Computed values

When palladium at the lithium position in VLiO2 [P4/mmm] (1 in 8) is calculated with DFT (PBEsol), the unit cell dimension a is 2.878 Å, the lattice constant c is 4.037 Å, the ⟨d⟩ from the doped site to its 6 NNs is 2.155 Å and the change in average atomic volume is 3.899 %.
We ran SCAN on Sn2Hf3Ca3C2 [P-4m2] (remark: doubtful: the average over energy may be far from the value at the Fermi level itself, and can even change the other way) and found that its electronic DOS in a window of about ±0.4 eV centered on the Fermi energy is 0.461 states/eV per atom.
We ran DFT-LDA on the (001) surface of CdSbS2Cl [Pnma] (19.2 Å film) and found that its surface energy γ is 0.48 J/m2.
When the (110) surface of SiGe [Imm2] (3.4 Å film, hydrogen-capped) is calculated with r2SCAN meta-GGA, the slab thickness between the outermost non-H nuclei is 1.191 Å and the d_min (non-H atoms only) is 2.360 Å.
We ran DFT (PBEsol) on a (001) film of CaMoO4 (about 8 Å thick) and found that its electron affinity is 4.10 eV.
When K2MnS2 [Ibam] is calculated with r2SCAN meta-GGA (remark: not the ground state), the unit cell dimension a is 6.871 Å, the unit cell dimension b is 12.66 Å and the lattice constant c is 6.272 Å. When K2MnS2 (Ibam) is measured, a = 6.932, b = 12.636, c = 6.179 Å (diffraction, on the paper's own axes).
We ran DFT (PBE) on antimony at the tin position in SnZrBa2O6 [P4/mmm] (1 in 4) and found that its unit cell dimension a is 4.220 Å, its lattice constant c is 8.400 Å, its ⟨d⟩ from the doped site to its 6 NNs is 2.080 Å and its change in average atomic volume is 1.001 %.
We ran PBE+D3(BJ) on a neutral native tungsten interstitial in ZrWS4 [P-6m2] (24-atom cell, from the pure elements) and found that its formation energy is 0.26 eV.
When an ordered AlP0.5As0.5(11-20) slab [R3m] (3.9 Å film) is calculated with DFT (PBEsol), the electron affinity is 3.80 eV.
We ran DFT (PBE) on a wurtzite InAs(10-10) slab (11.3 Å film) and found that its electron affinity is 4.35 eV. In experiments on InAs (zincblende, F-43m), the electron affinity is 4.9 eV (298 K).
We ran DFT (PBEsol) on Li2TiSiO5 [P4/nmm] and found that its enthalpy of formation is -2.81 eV/atom.
When a L12 Pt3Pd(111) slab (11.4 Å film) is calculated with DFT (PBEsol), the electronic DOS in a window of about ±0.2 eV centered on the Fermi energy is 1.978 states/eV per atom.
We ran PET-OMat-S (machine-learned potential) on ordered MgSn0.5Si0.5N2 [Pc] and found that its compression modulus is 139 GPa.
We ran HSE06+D3(BJ) on a 2D sheet of BiSbTe3 [R3m] (1 layer) and found that its theoretical minimum direct band gap is 1.383 eV.
When Ni2B [I4/mcm] is calculated with DFT (PBE), the unit cell dimension a is 4.971 Å, the lattice constant c is 4.262 Å, the volumetric mass density is 8.084 g cm⁻³, the average nearest-neighbor distance is 2.131 Å and the shortest nearest-neighbor distance is 2.131 Å. Experimentally, Ni2B (I4/mcm) has a = 4.989, c = 4.246 Å (CuAl2 type, X-ray powder diffraction) and a density of 7.9 g/cm³ (298 K).
We ran DFT-LDA on Hg substituting for Ga (site 2 of 3) in InGa3Sb4 [R3m] (1 in 12) and found that its ΔE_sub is 0.63 eV.
When a neutral oxygen vacancy (next to 3 Si) in ordered Sn0.25Si0.75O2 [Cmmm] (24-atom cell) is calculated with HSE06@PBE, the theoretical largest energy gap near the Fermi level is 3.410 eV and the theoretical energy of the lowest unoccupied state relative to the highest occupied state is 3.410 eV.
We ran PBEsol+D3 on an AlGaInN3(001) slab [P21] (9.8 Å film) (remark: doubtful: it includes the strain energy of another functional's geometry) and found that its surface energy γ is 2.34 J/m2.
When a 2D sheet of SnTaSe4 [P2/m] (2 layers) is calculated with optB86b-vdW, the electronic DOS in a window of about ±0.2 eV centered on the Fermi energy is 0.404 states/eV per atom.
We ran RPBE on a sheet of WS2 [P63/mmc] (1 layer) and found that its valence band maximum below the vacuum level is 5.48 eV. As measured, WS2 (R3m) has an ionisation energy of 5.74 eV (film, 1 layer).
We ran DFT (PBEsol) on the (10-10) surface of wurtzite ZnTe [P63mc] (14.8 Å film) and found that its surface energy γ is 0.30 J/m2. Experiment gives ZnTe (F-43m) a surface energy of 0.56 J/m² ((110) face, fracture energy, fracture experiments).
When a 2D sheet of YCBr is calculated with rSCAN, the vacuum work function is 4.61 eV.
When a GaRhTh(10-10) slab [P-62m] (18.4 Å film) is calculated with r2SCAN meta-GGA, the surface energy γ is 1.52 J/m2.
When a SnP(100) slab [I4mm] (11.5 Å film) is calculated with r²SCAN+D3(BJ) (remark: doubtful: it includes the strain energy of another functional's geometry), the surface energy γ is 0.79 J/m2.
We ran DFT-LDA on vacancy-ordered double perovskite PtCs2I6 and found that its theoretical largest energy gap near the Fermi level is 0.840 eV and its theoretical energy of the lowest unoccupied state relative to the highest occupied state is 0.089 eV. Experiment gives it a band gap of 1.3 eV (powder, experimental gap).
When a zinc-blende InSb(110) slab (13.8 Å film) is calculated with r2SCAN meta-GGA, the surface energy γ is 0.44 J/m2.
We ran DFT (PBEsol) on phosphorus at the oxygen position (site 4 of 4) in ordered Ba0.5Sr0.5TiO3 [Pm] (1 in 18) and found that its unit cell dimension a is 3.902 Å, its unit cell dimension b is 8.110 Å, its lattice constant c is 4.128 Å, its ⟨d⟩ from the doped site to its 2 NNs is 2.315 Å and its change in average atomic volume is 6.501 %.
When ordered InAl0.5Ga0.5S3 [R3] is calculated with PBE+D2 (remark: doubtful: it includes the strain energy of another functional's geometry), the InGaS3–InAlS3 mixing energy (R32 endmembers as reference) is -1.040 meV atom⁻¹.
We ran r2SCAN meta-GGA on PtSeTe [P-3m1] and found that its electronic DOS in a window of about ±0.2 eV centered on the Fermi energy is 0.349 states/eV per atom.
We ran DFT (PBE) on Cd3Zn2S3TeSe [P1] and found that its directionally averaged hole effective mass (harmonic mean) is 0.291 m_0.
When a cubic double perovskite MoCaBa2O6(110) slab (5.9 Å film) is calculated with r2SCAN meta-GGA, the electron affinity is 2.03 eV.
When Co substituting for Pd (12-fold site) in Pd5InAs [P4/mmm] (1 in 20) is calculated with DFT (PBEsol), the electronic DOS in a window of about ±0.4 eV centered on the Fermi energy is 0.344 states/eV per atom, the spin polarisation of the electronic states near the Fermi level is -34.15 %, the net spin magnetic moment per cell is 0.912 μB and the largest atomic spin magnetic moment is 1.238 μB.